formula, symmetry, case, experimental value, method, remark, result
LiY2Cu2, "P4/mbm, no. 127", at 8 GPa, -, hybrid DFT (HSE06), doubtful, density of states within about 0.2 eV of the Fermi level 0.612 states/eV per atom
RbAlAsH, "P63mc, no. 186", -, -, PET-OMAD-S (machine-learned potential), -, formation energy -0.45 eV per atom
Y3Pd2Mg7, "R-3m, no. 166", -, -, DFT (PBEsol), -, formation energy -0.27 eV per atom
TaRuW2Mo2, "I4/mmm, no. 139", -, -, DFT (PBEsol), -, density of states within about 0.4 eV of the Fermi level 0.970 states/eV per atom
Sr2AuBiO6, "C2/m, no. 12", -, -, DFT (r2SCAN), -, hole mass (harmonic mean over directions) 2.904 m_e; shear modulus (Hill average) 33.69 GPa; Young's modulus (Hill average) 91.25 GPa; Poisson's ratio (Hill average) 0.354; longitudinal speed of sound in a polycrystal 4.493 km/s
TaMo2Si2C5, P3m1, -, -, OFR2, -, volume 12.0 Å³ per atom
Sc8ZrP6, "R-3, no. 148", at 1.5 GPa, -, hybrid DFT (HSE06), -, density of states within about 0.4 eV of the Fermi level 0.339 states/eV per atom
ordered Cu2GeSe1.5S1.5, "Pmm2, no. 25", "Pmm2-ordered, unlike-pair fraction 50%", -, DFT (r2SCAN), -, formation energy -0.28 eV per atom
VZnHgGa, "Pmma, no. 51", -, -, hybrid DFT (HSE06), -, density of states within about 0.4 eV of the Fermi level 0.256 states/eV per atom
LaInTeSe, "R3m, no. 160", -, -, SevenNet-0 (machine-learned potential), -, formation energy -1.26 eV per atom
Au2GeSe3, "Cm, no. 8", -, -, DFT (r2SCAN), -, formation energy -0.03 eV per atom
MgHgPbSnTe4, "P2/m, no. 10", -, -, AM05, doubtful: it includes the strain energy of another functional's geometry, formation energy -0.38 eV per atom
Sn2GeZnS4, "Pm, no. 6", -, -, hybrid DFT (HSE06), doubtful: it includes the strain energy of another functional's geometry, formation energy -0.46 eV per atom
ScO2, "C2/m, no. 12", -, -, DFT (PBEsol), -, volume 10.4 Å³ per atom
Rh2CoBi, I4/mmm, spins parallel, -, DFT (r2SCAN), -, calculated band gap 0.00 eV
Mn4NiGa5, "P4/mmm, no. 123", -, -, v2-sregTM, -, density of states within about 0.2 eV of the Fermi level 0.450 states/eV per atom; spin polarisation near the Fermi level -20.35 %; largest spin moment on one atom 2.670 μB
GeSbTe3, "P21/m, no. 11", +2.25% [010]/[100] shear strain, -, rev-vdW-DF2, doubtful, density of states within about 0.2 eV of the Fermi level 0.587 states/eV per atom
HSbS2, "C2/m, no. 12", -, -, PET-OMat-S+D3(BJ) (machine-learned potential), -, shear modulus (Hill average) 8.52 GPa; Young's modulus (Hill average) 22.44 GPa; Poisson's ratio (Hill average) 0.317
SiSn, P-3m1, -1% uniaxial strain along [11-20], -, hybrid DFT (HSE06), doubtful, calculated band gap 0.82 eV
Sr2AsBr, "R-3m, no. 166", keeping the Sr2AsCl lattice, -, hybrid DFT (HSE06), -, elastic constant C13 24.83 GPa; elastic constant C33 46.79 GPa; elastic constant C44 23.14 GPa; Poisson's ratio (Hill average) 0.255; longitudinal speed of sound in a polycrystal 3.877 km/s; transverse speed of sound in a polycrystal 2.223 km/s
CO2, "Pbcn, no. 60", -0.75% isotropic strain within the (100) plane, "CO2 (alpha-CO2 (cubic), Pa-3): highest zone-centre phonon 2344 cm⁻¹ (film, 65 K, infrared transmission spectroscopy)", HSE06+D3, without LO-TO splitting, highest zone-center phonon frequency 2463 cm⁻¹
Ag4Au5Cu, "P2/m, no. 10", -, -, PET-OMat-S (machine-learned potential), -, volume 17.3 Å³ per atom
ordered In0.5Ga0.5S, "P3m1, no. 156", -, -, DFT-LDA, -, hole mass (harmonic mean over directions) 0.351 m_e
Ti3Ru2Cu, "P4/mmm, no. 123", "+2.4% [001] uniaxial strain, lateral dimensions fixed", -, DFT (PBEsol), -, calculated band gap 0.00 eV